- LaY3Zn3Ga (space group R3m), R3m order with 25% unlike pairs: SevenNet-0 (machine-learned potential) mean atomic volume 24 Å^3/atom
- Sc₄Fe (space group I4/m), +3% uniaxial deformation along [001]: PET-OMat-S (machine-learned potential) mean atomic volume 21 Å^3/atom
- SrTi2HfO6 (space group P4/mmm), at 4 GPa: r2SCAN mean atomic volume 11 Å^3/atom
- NbSn₄S₈Se₂ (space group P3m1): r²SCAN+rVV10 mean atomic volume 23 Å^3/atom
- BaCa₄Te₃Se₂ (space group Cm): r2SCAN mean atomic volume 32 Å^3/atom
- MoCo₄Al₅ (space group P4/mmm), +1.2% isotropic strain within the (001) plane: HSE03 mean atomic volume 12 Å^3/atom
- Ir₂Ga₅ (space group C2/c): HSE06 mean atomic volume 16 Å^3/atom
- CCl3F3Si (space group C2/m), at 1.5 GPa: r²SCAN+D3(BJ) mean atomic volume 18 Å^3/atom [experiment: CCl3F3Si (C2/m) at ambient pressure: volume 21.24 Å³/atom (diffraction)]
- Ta3Cr5 (space group Cmmm), +1.5% uniaxial strain along [010]: OFR2 mean atomic volume 14 Å^3/atom
- Ba₂BiBr (space group R3̄m), -3% isotropic strain within the (0001) plane: WC mean atomic volume 40 Å^3/atom
- α-oxygen (space group C2/m), +2% uniaxial deformation along [010]: HSE06+D3 (remark: doubtful: two programs disagree under rVV10) mean atomic volume 19 Å^3/atom
- La₃CuSnS₇ (space group P6₃): SevenNet-0 (machine-learned potential) mean atomic volume 24 Å^3/atom
- NbAgGe₂ (space group P4/nmm): LDA mean atomic volume 16 Å^3/atom
- C₄H₂₁NO₆ (space group P2₁/m), pressurized to 0.5 GPa: r²SCAN+D4 mean atomic volume 7 Å^3/atom [experiment: C4H21NO6 (P21/m) at ambient pressure: volume 8.44 Å³/atom (190 K, diffraction)]
- Fe4Co2PdNi (space group Amm2): r2SCAN (remark: doubtful: it relaxed to a cell whose proportions differ from the given one's by over 8%) mean atomic volume 12 Å^3/atom
- Pb₃SnSeSTe₂ (space group Pm), Pm ordering, 40% unlike pairs: HSE06 mean atomic volume 31 Å^3/atom
- TiW₂Al₆ (space group C222), pressurized to 9 GPa: PET-OMAD-S (machine-learned potential) mean atomic volume 15 Å^3/atom
- ScIn₅B₂N₈ (space group P3m1): PET-OMat-S (machine-learned potential) mean atomic volume 14 Å^3/atom
- Y₂NiAl₄Ge₂ (space group I4/mmm): PBEsol mean atomic volume 18 Å^3/atom
- Ag₂HgSiSSe₃ (space group Cm): PBEsol mean atomic volume 24 Å^3/atom
- Hf₅WZn₂ (space group I4/mmm): HISS mean atomic volume 19 Å^3/atom
- BaCaAg₂As₂ (space group P3̄m1), -0.75% uniaxial deformation along [112̄0]: BEEF-vdW mean atomic volume 26 Å^3/atom
- ordered InTe₀.₅S₀.₅ (space group P4/mmm): PBEsol mean atomic volume 26 Å^3/atom
- ZrMoWO₈ (space group Cm), pressurized to 6 GPa: MACE-MPA-0 (machine-learned potential) mean atomic volume 14 Å^3/atom
- Mn₂CoMg (space group F4̄3m): PBEsol (remark: doubtful) mean atomic volume 12 Å^3/atom
- AuIn₂Bi (space group R3m): SevenNet-0 (machine-learned potential) mean atomic volume 28 Å^3/atom
- Ag₇Pb₃ (space group C2/m), pressurized to 10 GPa: PBEsol mean atomic volume 18 Å^3/atom
- WMnPd4 (space group P4/mmm): PBEsol (remark: not the ground state) mean atomic volume 15 Å^3/atom
- Cr₃WTi₂C₆ (space group C2/m), -1.5% uniaxial deformation along [010]: r2SCAN mean atomic volume 10 Å^3/atom
- CrMn2I6 (space group C2/m): rev-vdW-DF2 mean atomic volume 33 Å^3/atom
- LiSb3O4Br2 (space group Amm2): PBEsol mean atomic volume 17 Å^3/atom
- AuCu3-type UTl₃: PBEsol mean atomic volume 25 Å^3/atom [experiment: volume 25.76 Å³/atom (diffraction)]